How well do first-principles methods describe C5H5ClCuN2O3 (C2/c)?

Volume
- calculated, r²SCAN+rVV10: 10.42 Å³/atom
- measured: 11.11 Å³/atom (293 K, diffraction)